Computed values

Formula & Symmetry & Case & experimental value & Functional & Remark & Result \\
\hline
TiNb$_3$Mo$_2$C$_3$ & P3m1, #156 & - & - & r2SCAN meta-GGA & - & cell parameter a 3.091 Å; c 14.51 Å; density 7.669 g/cc; average nearest-neighbour interatomic distance 2.153 Å \\
Li$_2$CdPb & Fm$\bar{3}$m, #225 & on the lattice of Li2CdSb & - & PET-MAD-S 1.6 (machine-learned potential) & without LO-TO splitting & top zone-centre optical mode 292 1/cm \\
AgBiO$_2$ & C2/m, #12 & - & - & DFT-LDA & - & V/N 17 Å³ per atom \\
Na$_6$CdBr$_8$ & Fm$\bar{3}$m, #225 & - & - & PBE+D3 & - & formation energy from the elements -1.8 eV/atom \\
MnFe$_2$Co$_4$Ni$_5$ & Pmmm, #47 & at 4 GPa & - & MACE-MPA-0 (machine-learned potential) & - & V/N 11 Å³ per atom \\
LaLuGa2S6 & P4/mmm & - & - & GGA-PBEsol & - & formation energy from the elements -0.9 eV/atom \\
SbVC$_2$ & R3m, #160 & - & - & r2SCAN+rVV10 & - & formation energy from the elements 0.7 eV/atom \\
PbZrO3 & Amm2 & - & volume 14.36 Å³/atom (diffraction) & GGA-PBEsol & - & V/N 14 Å³ per atom \\
Ca$_2$AuInO$_4$ & P4/mmm, #123 & - & - & GGA-PBE & - & density 6.435 g/cc; average nearest-neighbour interatomic distance 2.267 Å; cell parameter a 4.287 Å; c 6.401 Å; average nearest-neighbor distance at the 4-coordinate In site 2.144 Å \\
Pb3SiGe4 & P3m1 & on the lattice of Sn3SiGe4 & - & r2SCAN meta-GGA & - & calculated bandgap energy 0.0 eV \\
alpha-quartz SiO$_2$ & P3$_2$21, #154 & -2.4% uniaxial strain along [0001] & unstrained SiO2 (P3221): volume 12.54 Å³/atom (diffraction) & non-SCC DFTB (tight binding) & - & V/N 12 Å³ per atom \\
ordered MoSe$_{0.5}$Te$_{1.5}$ & P$\bar{6}$m2, #187 & -3% biaxial strain in the (0001) plane & - & rev-vdW-DF2 & - & mean in-plane stress σ$_∥$ (positive = tensile) -5.542 GPa \\
RuPtPd4Si6 & I-42m & - & - & PET-OMat-S (machine-learned potential) & - & formation energy from the elements -0.2 eV/atom \\
SnSSe & - & sheet, +1% biaxial strain in its plane & - & SCAN & doubtful & ionization potential (IP) 6.8 eV \\
Ru$_2$Co$_2$PdNi$_3$ & Pmm2, #25 & - & - & PET-OMat-S (machine-learned potential) & - & V/N 12 Å³ per atom \\
Li$_4$CoAuIn$_2$ & R3m, #160 & on the lattice of Li4CoCuIn2 & - & GGA-PBEsol & - & average nearest-neighbour interatomic distance 2.597 Å; average nearest-neighbor distance at the 14-coordinate Au site 2.870 Å \\
PbAlS$_2$F & P4/mmm, #123 & +6.75% shear strain between [001] and [100] & - & PET-MAD-S 1.6 (machine-learned potential) & - & total energy per atom referenced to zero strain 14.59 meV per atom; shear stress τ 3.970 GPa \\
WSeTe & P$\bar{6}$m2, #187 & +1% biaxial strain in the (0001) plane & - & rev-vdW-DF2 & - & lowest zone-centre optic mode frequency (negative when imaginary) 22.53 1/cm \\
AgNiAsCl & R3m & -1.5% biaxial strain in the (0001) plane & - & PET-MAD-S 1.6 (machine-learned potential) & - & total energy per atom referenced to zero strain 2.727 meV per atom; mean in-plane stress σ$_∥$ (positive = tensile) -1.647 GPa \\
wurtzite AlN & P63mc & +1.2% shear strain between [0001] and [1-100] & - & RPBE+D4 & - & total energy per atom referenced to zero strain 0.527 meV per atom; shear stress τ 1.341 GPa \\
NiAs-type NbS & P6$_3$/mmc, #194 & - & - & r2SCAN meta-GGA & - & density of electronic states g(E) within roughly 0.2 eV on either side of the Fermi level 0.649 states/eV per atom; average v$_F$ 5.368 10⁵ m/s \\
Ga$_2$AlN$_3$ & P$\bar{3}$m1, #164 & at 3 GPa & - & GGA-PBE & - & lowest zone-centre optic mode frequency (negative when imaginary) 136.8 1/cm \\
ordered Si$_{0.25}$Ge$_{0.75}$ & P$\bar{4}$m2, #115 & +3.6% biaxial strain in the (001) plane & - & Tersoff (force field) & - & lowest zone-centre optic mode frequency (negative when imaginary) 159.1 1/cm \\
cubic Laves phase Au$_2$Pb & - & +3.6% biaxial strain in the (110) plane & - & r2SCAN meta-GGA & - & density 14.87 g/cc; average nearest-neighbour interatomic distance 2.962 Å; shortest Au nearest-neighbour distance 2.732 Å; longest Au bond length in the first coordination shell 2.947 Å; lattice strain Δd/d$_0$ of the (110) planes -3.969 % \\
InSrN & P42/mmc & - & - & GGA-PBE & - & density 5.275 g/cc; average nearest-neighbour interatomic distance 2.390 Å; cell parameter a 4.346 Å; c 7.217 Å; average nearest-neighbor distance at the 2-coordinate In site 2.173 Å \\
Ag$_2$FeMn$_3$O$_8$ & Pmc2$_1$, #26 & - & - & r2SCAN meta-GGA & - & largest atomic spin magnetic moment 4.080 Bohr magnetons \\
Ti$_4$AlC$_2$Sn & P$\bar{6}$m2, #187 & +4.5% shear strain between [11-20] and [0001] & - & GGA-PBEsol & - & density of electronic states g(E) within roughly 0.2 eV on either side of the Fermi level 0.356 states/eV per atom; total energy per atom referenced to zero strain 9.843 meV per atom; shear stress τ 4.910 GPa \\
TaVCN & Pmm2, #25 & at 4 GPa & - & GGA-PBE & - & cell parameter a 2.776 Å; cell length b 2.903 Å; c 4.983 Å; density 10.66 g/cc; average nearest-neighbour interatomic distance 2.159 Å \\
PtCu & P3m1, #156 & +2.25% biaxial strain in the (0001) plane & - & WC & - & calculated bandgap energy 0.0 eV \\
Cu2AuAg & Pmm2 & -1% biaxial strain in the (001) plane & - & LDA (VWN) & - & density of electronic states g(E) within roughly 0.2 eV on either side of the Fermi level 0.275 states/eV per atom; average v$_F$ 9.613 10⁵ m/s \\
LiBaBi & P-6m2 & - & - & rSCAN & - & V/N 34 Å³ per atom \\
ordered Si$_{0.5}$Ge$_{0.5}$ & P$\bar{6}$m2, #187 & -1% biaxial strain in the (10-10) plane & - & GGA-PBEsol & - & V/N 21 Å³ per atom \\